Simulation summary

When orthorhombic PtSi in Pnma is calculated with optB88-vdW (remark: doubtful: it includes the strain energy of another functional's geometry), the formation enthalpy is -0.56 eV per atom. Experimentally, it has a formation enthalpy of -120 kJ/mol (298.15 K). We ran DFT (PBE) on tetragonal Mn2CoPtNi12 in I4/mmm and found that its formation enthalpy is -0.06 eV per atom. We ran r2SCAN+D3(BJ) on triclinic ordered HfSTe0.25Se0.75 in P1 and found that its formation enthalpy is -1.65 eV per atom. We ran DFT (PBEsol) on rhombohedral Ti4PdPt3SnSi3 in R3m and found that its formation enthalpy is -0.85 eV per atom. We ran PBE+D3(BJ) on monoclinic HfSeTe in P2/m and found that its formation enthalpy is -1.07 eV per atom. We ran DFT-LDA on Pt2GeSi in Cm and found that its formation enthalpy is -0.62 eV per atom. When YSc2In2N5 in I4mm is calculated with PET-OMat-S (machine-learned potential), the formation enthalpy is -0.98 eV per atom. We ran DFT-LDA on rhombohedral Ga2GeTe in R3m and found that its formation enthalpy is -0.13 eV per atom. When BaSrZrPbO6 in F-43m is calculated with DFT (PBE) (remark: doubtful: it includes the strain energy of another functional's geometry), the formation enthalpy is -2.42 eV per atom. We ran DFT (PBE) on orthorhombic BAl2InSb2As2 in Amm2 (remark: doubtful: it includes the strain energy of another functional's geometry) and found that its formation enthalpy is 0.05 eV per atom. When tetragonal CdGeBi2 in P-4m2 is calculated with BLYP, the formation enthalpy is 0.18 eV per atom. We ran DFT-LDA on monoclinic CdTiCl6 in C2 (remark: doubtful: it includes the strain energy of another functional's geometry) and found that its formation enthalpy is -1.55 eV per atom. When NaSc3HgSb3As in R3m is calculated with vdW-DF-C09 (remark: doubtful: it includes the strain energy of another functional's geometry), the formation enthalpy is -0.33 eV per atom. We ran DFT-LDA on kyanite (Al2SiO5) in P-1 (remark: doubtful: it includes the strain energy of another functional's geometry) and found that its formation enthalpy is -3.28 eV per atom. In the lab, it shows a formation enthalpy of -2590 kJ/mol (298.15 K, solution calorimetry and heat capacities). We ran r2SCAN+D3(BJ) on Mo2S3Te in Cm and found that its formation enthalpy is -0.85 eV per atom. When rhombohedral Cu3TaSe3S in R3m is calculated with PET-OMat-S+D3(BJ) (machine-learned potential), the formation enthalpy is -0.47 eV per atom. When zinc-blende carborundum is calculated with rSCAN (remark: doubtful: it includes the strain energy of another functional's geometry), the formation enthalpy is -0.36 eV per atom. As measured, it has a formation enthalpy of -66.9 kJ/mol (3C, 300 K). When orthorhombic ordered W0.5Mo0.5Te2 in Pmn21 is calculated with r2SCAN+D3(BJ)+SOC (remark: doubtful: it includes the strain energy of another functional's geometry), the formation enthalpy is -0.18 eV per atom. When an isolated sheet of Ti3SSe5 is calculated with DFT (PBE), the formation enthalpy is -1.03 eV per atom. We ran SevenNet-0 (machine-learned potential) on monoclinic PtNiAg2Al6 in Cm and found that its formation enthalpy is -0.43 eV per atom. We ran PBE+D3(BJ) on an isolated sheet of monoclinic WTiMo2Te8 in Pm (1L) and found that its formation enthalpy is -0.20 eV per atom. When CsRbSnI6 in F-43m is calculated with PET-MAD-S 1.6 (machine-learned potential), the formation enthalpy is -1.21 eV per atom. We ran r2SCAN meta-GGA on rhombohedral In2CO in R3m (remark: doubtful: it includes the strain energy of another functional's geometry) and found that its formation enthalpy is -0.21 eV per atom. When trigonal ordered Zr0.25Ti0.75Re2 in P3m1 is calculated with DFT (PBEsol), the formation enthalpy is -0.22 eV per atom. When a sheet of AlGa5Se6 is calculated with DFT (PBE), the formation enthalpy is -0.62 eV per atom. When Pd4Al3Ge in R3 is calculated with DFT (PBEsol), the formation enthalpy is -0.82 eV per atom. We ran DFT (PBE) on tetragonal Pt5Au3 in I4/mmm and found that its formation enthalpy is 0.06 eV per atom. When hexagonal ZrWSi in P-62m is calculated with DFT (PBEsol), the formation enthalpy is -0.59 eV per atom. When trigonal ordered Si0.5Ge0.25Sn0.25 in P3m1 is calculated with r2SCAN meta-GGA, the formation enthalpy is 0.15 eV per atom. We ran r2SCAN meta-GGA on corundum-type indium sesquioxide in R-3c (remark: doubtful: it includes the strain energy of another functional's geometry) and found that its formation enthalpy is -1.85 eV per atom. In the lab, it shows a formation enthalpy of -925.92 kJ/mol (α, 298 K). We ran DFT (PBEsol) on rhombohedral Li16Nb2P8O in R-3 and found that its formation enthalpy is -0.82 eV per atom. When HfZrO4 in Pc is calculated with DFT-LDA, the formation enthalpy is -3.99 eV per atom.